Computed values

When hexagonal Nb3Se4 (P6_3/m) is calculated with r²SCAN, the cell volume per atom is 22.0 A^3/atom. As measured, Nb3Se4 (P63/m) has a volume of 21.48 Å³/atom (diffraction).